Simulation summary

orthorhombic SiSSe [Ima2]
functional: HSE06+D3
average volume per atom: 28.4 A^3/atom

BaSrO2 [P-6m2], -2% uniaxial strain along [11-20]
functional: AM05
average volume per atom: 18.4 A^3/atom

triclinic C$_{18}$H$_{12}$N$_2$Se$_2$ [P$\bar{1}$], at 6 GPa
functional: rVV10
average volume per atom: 8.7 A^3/atom

monoclinic Ag$_3$Au$_3$In$_2$ [C2], +2% biaxial strain in the (001) plane
functional: PBEsol
average volume per atom: 18.0 A^3/atom

monoclinic AgAlTiS$_4$ [C2]
functional: HSE06
average volume per atom: 23.3 A^3/atom

tetragonal Mn$_2$Au$_{10}$AlIn [I4/mmm], spins ferromagnetic
functional: BEEF-vdW
remark: doubtful: it relaxed to a cell whose proportions differ from the given one's by over 8%
average volume per atom: 19.6 A^3/atom

tetragonal LaCu$_2$BiO$_2$Se$_2$ [P4mm]
functional: r2SCAN
average volume per atom: 17.8 A^3/atom

trigonal TiSn$_2$O$_6$ [P312]
functional: PBEsol
average volume per atom: 11.4 A^3/atom

NaLaIn2I6 [R3], -3% uniaxial strain along [0001]
functional: r2SCAN
average volume per atom: 44.9 A^3/atom

tetragonal MnPd$_2$Ga [I4/mmm]
functional: MACE-MPA-0 (machine-learned potential)
average volume per atom: 14.9 A^3/atom

monoclinic Tl$_2$Cu$_2$ZrSe$_4$ [C2/m], -1% biaxial strain in the (001) plane
functional: HSE06
average volume per atom: 23.6 A^3/atom

Nb2Co2GeGa [Pmc21]
functional: PBEsol
average volume per atom: 13.8 A^3/atom

monoclinic C$_{24}$H$_{14}$N$_2$O$_2$S$_2$ [P2$_1$/c]
functional: rVV10
average volume per atom: 9.9 A^3/atom
expt.: volume = 10.27 Å³/atom (100 K, diffraction)

hexagonal Ba$_3$Mg$_3$In$_2$Ga [P$\bar{6}$2m], +3% biaxial strain in the (11-20) plane
functional: HSE06
average volume per atom: 34.0 A^3/atom

cubic Ba$_4$SO$_3$ [P$\bar{4}$3m]
functional: LDA
average volume per atom: 27.9 A^3/atom

monoclinic Cu$_2$ZnSiS$_3$Te [Cc]
functional: PBEsol
average volume per atom: 19.6 A^3/atom